Simulation summary

* CaAuLi in Imm2, under 4.5 GPa pressure: PET-OMat-S (machine-learned potential) (remark: without LO-TO splitting) maximum zone-center phonon frequency (no LO-TO splitting) 404 cm⁻¹
* LiSc$_{2}$In in Cmcm: PET-OMAD-S (machine-learned potential) (remark: without LO-TO splitting) maximum zone-center phonon frequency (no LO-TO splitting) 356 cm⁻¹
* ZnSnO3 in C2/m: r²SCAN (remark: without LO-TO splitting) maximum zone-center phonon frequency (no LO-TO splitting) 690 cm⁻¹
* TaPt$_{2}$ in Immm, +3.6% [100]/[010] shear strain: GGA-PBEsol (remark: without LO-TO splitting) maximum zone-center phonon frequency (no LO-TO splitting) 173 cm⁻¹
* VAu in P4/nmm, under 4 GPa pressure: GGA-PBEsol (remark: without LO-TO splitting) maximum zone-center phonon frequency (no LO-TO splitting) 229 cm⁻¹
* Ta$_{3}$Tl in P4/mmm: HSE (remark: without LO-TO splitting) maximum zone-center phonon frequency (no LO-TO splitting) 186 cm⁻¹
* TiNbSb in I4mm: MACE-MPA-0 (machine-learned potential) (remark: without LO-TO splitting) maximum zone-center phonon frequency (no LO-TO splitting) 212 cm⁻¹
* In3Al3P2Sb4 in P3m1, at 1.5 GPa: PET-OMAD-S (machine-learned potential) (remark: without LO-TO splitting) maximum zone-center phonon frequency (no LO-TO splitting) 417 cm⁻¹
* TaRhPtCu in F$\bar{4}$3m: PET-OMat-S (machine-learned potential) (remark: without LO-TO splitting) maximum zone-center phonon frequency (no LO-TO splitting) 183 cm⁻¹
* Na$_{2}$SbO$_{3}$F in I4mm: PBEsol+D3 (remark: without LO-TO splitting) maximum zone-center phonon frequency (no LO-TO splitting) 711 cm⁻¹
* CdAl$_{4}$As$_{4}$S in R3m: PET-MAD-S 1.6 (machine-learned potential) (remark: without LO-TO splitting) maximum zone-center phonon frequency (no LO-TO splitting) 453 cm⁻¹
* Cd$_{4}$ZnSTe$_{4}$ in R3m, (11$\bar{2}$0) in-plane biaxial strain of -1%: GGA-PBEsol (remark: without LO-TO splitting) maximum zone-center phonon frequency (no LO-TO splitting) 272 cm⁻¹
* W2TiMoTe8 in P-6m2, +0.75% uniaxial strain along [11-20]: rVV10 (remark: without LO-TO splitting) maximum zone-center phonon frequency (no LO-TO splitting) 267 cm⁻¹
* ZnO: MACE-MPA-0 (machine-learned potential) (remark: without LO-TO splitting) maximum zone-center phonon frequency (no LO-TO splitting) 504 cm⁻¹ [experiment: highest zone-centre phonon 552 cm⁻¹ (the silent B1 mode, at 10 K, by inelastic neutron scattering, on a single crystal)]
* RuSi in Immm: HISS (remark: without LO-TO splitting) maximum zone-center phonon frequency (no LO-TO splitting) 520 cm⁻¹
* Sc$_{2}$AuCuGe$_{2}$ in P3m1: GGA-PBEsol (remark: without LO-TO splitting) maximum zone-center phonon frequency (no LO-TO splitting) 272 cm⁻¹